DFT results

- AgCuF6 in P312, +1.2% shear strain between [11-20] and [1-100]: LDA+U magnetic moment 0.00 μB per atom
- alpha-AuO2F6, at 2 GPa: rVV10 magnetic moment 0.11 μB per atom
- Cd2MnI5Cl in Cm, -1.5% uniaxial strain along [100]: MVS magnetic moment 0.56 μB per atom
- Hf2Mn3Ir in R-3m, -2% biaxial strain in the (11-20) plane: PBEsol+SOC (remark: not the ground state) magnetic moment 0.85 μB per atom
- Mn3HgSe2Te2 in P3m1: HSE12 (remark: not the ground state) magnetic moment 1.88 μB per atom
- Pb2Fe2OS2F2 in I4/mmm, at 6 GPa: DFT-r2SCAN (remark: doubtful: two programs disagree under PBEsol) magnetic moment 0.89 μB per atom
- PdNi2Ga in P4/mmm, +0.8% biaxial strain in the (110) plane: revTPSS magnetic moment 0.21 μB per atom
- BaFeSeO6 in P312: r2SCAN+rVV10 magnetic moment 0.22 μB per atom
- Fe2CoPtNi2 in P4mm: PBEsol+SOC magnetic moment 1.44 μB per atom
- PtNi in R-3m: r2SCAN+rVV10 magnetic moment 0.56 μB per atom [measured: PtNi (disordered, Fm-3m): saturation moment per atom 0.25 μB (disordered, vibrating sample magnetometer)]
- Mn2FeSn in F-43m: BLYP magnetic moment 1.99 μB per atom [measured: Mn2FeSn (alloy, P63/mmc): saturation moment per atom 1.045 μB (5 K, neutron powder diffraction)]
- PdNiF6 in R-3: mBEEF magnetic moment 0.25 μB per atom [measured: saturation moment per atom 0.177 μB (LiSbF6 type, 4.2 K, magnetization vs 1/H)]
- Fe2CuPt in P4/mmm: rev-vdW-DF2 magnetic moment 1.51 μB per atom
- Ba3Ti2S6 in I4/mmm, -0.5% biaxial strain in the (001) plane: DFT-PBEsol magnetic moment 0.00 μB per atom
- Mg2MnHgTe4 in P3m1: M11 (remark: not the ground state) magnetic moment 0.62 μB per atom
- Fe2Zn3 in P-3m1: MS-PBEl magnetic moment 0.95 μB per atom
- KMnF2Cl2 in P4/mmm: HSE03 magnetic moment 0.67 μB per atom
- Ba2CrNbS6 in Fm-3m: DFT-HSE06 (remark: not the ground state) magnetic moment 0.30 μB per atom
- VTi2S3Se3 in P3m1: DFT-PBEsol magnetic moment 0.09 μB per atom
- MoF3 in R-3c: mBEEF (remark: not the ground state) magnetic moment 0.75 μB per atom
- Ba3Cr2S6 in I4/mmm: optB88-vdW magnetic moment 0.54 μB per atom
- beta-TiBr3 in P63/mcm, at 1 GPa: rVV10 (remark: doubtful: the k-mesh, or the interpolation on it, may be too coarse) magnetic moment 0.04 μB per atom
- Pb3FeNb2O9 in P-3m1: MS0 magnetic moment 0.27 μB per atom
- VCo in Pm-3m, on the lattice of VRu: TM magnetic moment 0.98 μB per atom